rock-salt germanium selenide; DFT (PBEsol); V/N: 21 Å^3/atom; vs experiment: GeSe (Pnma): volume = 22.57 Å³/atom (diffraction)
indium oxychloride (InOCl), 2D form; DFT (PBE); ionisation energy: 7.4 eV
Ga3AsSb2 (I-4m2, tetragonal), -1.5% (001) biaxial strain; PET-OMat-S+D3(BJ) (machine-learned potential); V/N: 26 Å^3/atom
Ru2GeSi (Pmn2_1, orthorhombic); DFT (PBEsol); V/N: 14 Å^3/atom
lanthanum yttrium oxide (LaYO3) (P3m1, trigonal); DFT (PBE); directionally averaged hole effective mass (harmonic mean): 1.108 m0
LaLuAl2O6 (I-42m, tetragonal), at 3 gigapascals; HSE06@PBE; calculated min. direct gap: 5.646 eV
HfZrO4 (R-3m); HSE06@PBE; calculated VBM–CBM gap: 5.5 eV
scandium aluminate (ScAlO3) (C2/m, monoclinic), ε_[010] = -1%, uniaxial; MACE-MPA-0 (machine-learned potential); V/N: 11 Å^3/atom; vs experiment: unstrained ScAlO3 (Pnma): volume = 9.30 Å³/atom (293 K, diffraction)
InGa2P2As (Imm2, orthorhombic); DFT (PBE) (remark: doubtful: it includes the strain energy of another functional's geometry); formation energy per atom: -0.3 eV per atom
manganese selenide (MnSe) (P6_3/mmc, hexagonal), ε_[0001] = +0.5%, uniaxial; DFT (PBEsol); average lateral strain: -0.150 %
Mg4GeSiO8 (P3m1, trigonal); DFT (PBE); V/N: 11 Å^3/atom
Ru6PdNiSi4 (Pm, monoclinic), -0.75% (001) biaxial strain; MACE-MPA-0 (machine-learned potential); E(ε) − E(0): 1.371 meV per atom; average in-plane stress (tensile positive): -2.288 GPa
ZrCrMo4N6 (P3m1); PET-OMat-S (machine-learned potential); shear modulus (VRH average): 176.6 GPa; Hill-averaged Young's modulus: 439.8 GPa; elastic tensor component C11: 433.3 GPa; elastic tensor component C12: 156.7 GPa; elastic tensor component C13: 207.5 GPa; elastic tensor component C33: 645.0 GPa
Cs2AgSbCl6 double perovskite (Fm-3m), +3% biaxial strain in the (001) plane, other dimensions held; DFT (PBEsol); nearest-neighbor distance averaged over all atoms: 2.878 Å; shortest Cl–neighbor distance in the first coordination shell: 2.620 Å; longest Cl–X distance (X = first-shell neighbor): 2.773 Å
Y2Ge2Te5 (P-3m1, trigonal); rVV10; B0: 34 GPa
Ni2MnIn (Fm-3m); DFT-LDA; magnetization M: 1.0 μB/atom; vs experiment: saturation moment per atom = 1.1 μB